Computed values

Formula  Symmetry  Case  Theory  Remark  Maximum zone-center phonon frequency (no LO-TO splitting) [cm-1]  measured
β-molybdenum digermanide  -  -  WC  without LO-TO splitting  273  -
Au2MoTa  Cmmm  -  DFT (PBEsol)  without LO-TO splitting  193  -
Al5Mo3  Cmmm  -  DFT (PBEsol)  without LO-TO splitting  398  -
KLiTl2O2  Cm  -  MACE-MPA-0 (machine-learned potential)  without LO-TO splitting  427  -
Al5P2As3  Cm  at p = 6 GPa  DFT (r2SCAN)  without LO-TO splitting  466  -
RbScO2  P63/mmc  at 6 GPa  DFT (r2SCAN)  without LO-TO splitting  627  -
tetrafluoroethene  P2_1/c  at p = 2 GPa  HSE06+D3  without LO-TO splitting  1963  -
L12 Cu3Ag  -  -  PET-OMAD-S (machine-learned potential)  without LO-TO splitting  231  -
SnAlPt  F-43m  -  hybrid DFT (HSE06)  without LO-TO splitting  222  -
Zn3CoN  P4/mmm  -2% uniaxial strain along [001]  DFT (r2SCAN)  without LO-TO splitting  815  -
TiAg4Se4  I-42m  -  DFT (r2SCAN)  without LO-TO splitting  296  -
TiCu4Se4  I-42m  -  DFT (r2SCAN)  without LO-TO splitting  331  -
CsGeSb  P3m1  -  DFT (PBEsol)  without LO-TO splitting  204  -
HfLuSbO6  P312  -  r2SCAN+D3(BJ)  without LO-TO splitting  684  -
In3Ga2AlSb6  Pmm2  -  PET-OMat-S (machine-learned potential)  without LO-TO splitting  301  -
Pt3Ti2  I4/mmm  -  PET-OMat-S (machine-learned potential)  without LO-TO splitting  260  -
Li2ThSr2Te5  C2/m  -  SevenNet-l3i5 (machine-learned potential)  without LO-TO splitting  312  -
K3CuC4N4  R3c  -  DFT (r2SCAN)  without LO-TO splitting  2145  highest zone-centre phonon = 2094 cm⁻¹ (polarized infrared spectroscopy)
cadmium(II) selenide  I4/m  -  DFT (r2SCAN)  without LO-TO splitting  220  -
Al2In3PSb4  R3m  ε_biax = +2% in the (0001) plane  GAM  without LO-TO splitting  403  -
NbTa5CN2  P3m1  -  PET-OMat-S (machine-learned potential)  without LO-TO splitting  623  -
TiHfSe2Te2  P2/m  +2% strain applied along the [010] axis  r2SCAN+D3(BJ)  without LO-TO splitting  246  -
Pt2SSe  P-4m2  -  DFT (r2SCAN)  without LO-TO splitting  426  -
Au3Na3H4F2  Cm  -  DFT (PBEsol)  without LO-TO splitting  2251  -